BeZnS2 (P-4m2), -1.2% strain applied along the [001] axis by SCAN -> hole conductivity effective mass (directional harmonic mean) 0.454 m_e, E_strain 0.721 meV per atom, applied uniaxial stress (σ > 0 for tension) -1.083 GPa
rock salt SrSe (Fm-3m), uniaxial strain ∥ [110]: -2.4%, transverse dimensions constant by GW (G₀W₀@PBE) -> computed bandgap 3.3 eV; vs measured: unstrained SrSe (NaCl type, Fm-3m): band gap = 3.81 eV (single crystal, 2 K, indirect, X conduction band to Γ valence band)
B3 BeSe, biaxially strained by -0.75% in the (001) plane by GW (G₀W₀@PBE) -> computed Eg^dir 5.789 eV; vs measured: unstrained BeSe (zincblende, F-43m): smallest direct gap = 5.5 eV (direct gap at zone centre)
ZrVB2 (P4/mmm) by r²SCAN -> ρ(300 K) 11 uOhm cm
rock salt CaTe (Fm-3m) by PET-MAD-S 1.6 (machine-learned potential) -> cell volume per atom 33 Å³ per atom; vs measured: volume = 31.93 Å³/atom (diffraction)
hexagonal HfB2, -0.8% strain applied along the [0001] axis by r²SCAN -> cell volume per atom 10 Å³ per atom; vs measured: unstrained HfB2 (P6/mmm): volume = 9.90 Å³/atom (diffraction)
AlB2-type YB2 by PBEsol -> ρ(300 K) 13 uOhm cm; vs measured: resistivity = 39 μΩ cm (300 K)
BAlSb2 (R3m) by PBEsol -> cell volume per atom 23 Å³ per atom
rock-salt CsCl (Fm-3m) by PBE+D3 -> cell volume per atom 45 Å³ per atom; vs measured: volume = 43.24 Å³/atom (diffraction)
half-Heusler TiCoSb, (001)-plane biaxial strain: +2.4%, cell clamped out of plane by LDA -> hole conductivity effective mass (directional harmonic mean) 0.765 m_e; vs measured: unstrained TiCoSb (half-Heusler C1b, F-43m): hole mass = 1.9 m_e (single crystal, heavy holes, ARPES)
TaInN2 (P3m1) by LDA -> computed Eg^dir 0.371 eV
antiperovskite Sr3NBi by HSE06@PBE -> computed bandgap 1.1 eV; vs measured: optical gap = 0.89 eV (at an unstated temperature, by diffuse reflectance, on a powder)
B2 AuZn (Pm-3m) by PET-OMAD-S (machine-learned potential) -> formation enthalpy -0.2 eV/atom; vs measured: formation enthalpy = -46.1 kJ/mol (298 K)
NaLi2Y3S6 (C2/m) by PBEsol -> cell volume per atom 20 Å³ per atom
CuAu-ordered GaAlAs2 (P-4m2) by r²SCAN -> hole conductivity effective mass (directional harmonic mean) 0.197 m_e
MgZnSe2 (P3m1), -0.5% biaxial strain in the (0001) plane by PBEsol -> εzz (z normal to the (0001) plane) 0.386 %
B2 PdCu, biaxially strained by +2.4% in the (001) plane by MEAM (force field) -> E_strain 2.361 meV per atom, average in-plane normal stress (+ tensile, − compressive) 1.433 GPa
TaWMo2 (F-43m) by r²SCAN -> computed bandgap 0.0 eV
sphalerite ZnSe, biaxially strained by +0.8% in the (001) plane by Stillinger-Weber (force field) -> wavenumber of the lowest-lying optical phonon at the Brillouin zone centre (negative if imaginary) 334.6 cm-1
cubic ZrC by PBEsol -> near-Fermi-level density of states (DOS, window half-width ≈ 0.4 eV) 0.165 states/eV per atom, intraband plasma frequency ωp (isotropic average) 3.211 eV, ρ0λ averaged over transport directions 30.50 10⁻¹⁶ Ω m²
CsNaF2 (P4/mmm) by PBE0@PBE -> computed bandgap 6.7 eV
ordered Ga0.5Al0.5N (P3m1), biaxially strained by +2.4% in the (0001) plane by PBEsol -> cell volume per atom 11 Å³ per atom
fluorite CaF2, at p = 4 GPa by PBE -> incompressibility 96 GPa; vs measured: CaF2 (fluorite, Fm-3m) at ambient pressure: bulk modulus = 86.3 GPa (298 K, adiabatic)
zinc blende BP (F-43m), at p = 5 GPa by GFN1-xTB (tight binding) -> computed Eg^dir 3.207 eV; vs measured: BP (F-43m): smallest direct gap = 4.25 eV (film, photo- and electroreflectance)